When bcc Cr is calculated with r²SCAN, the volume is 11.4 Å³/atom. Experimentally, it has a volume of 11.99 Å³/atom (diffraction).
We ran LDA on BaSrHfZrO6 (Pmmm) (+0.5% uniaxial strain along [001]) and found that its electron effective mass is 0.47 m_e.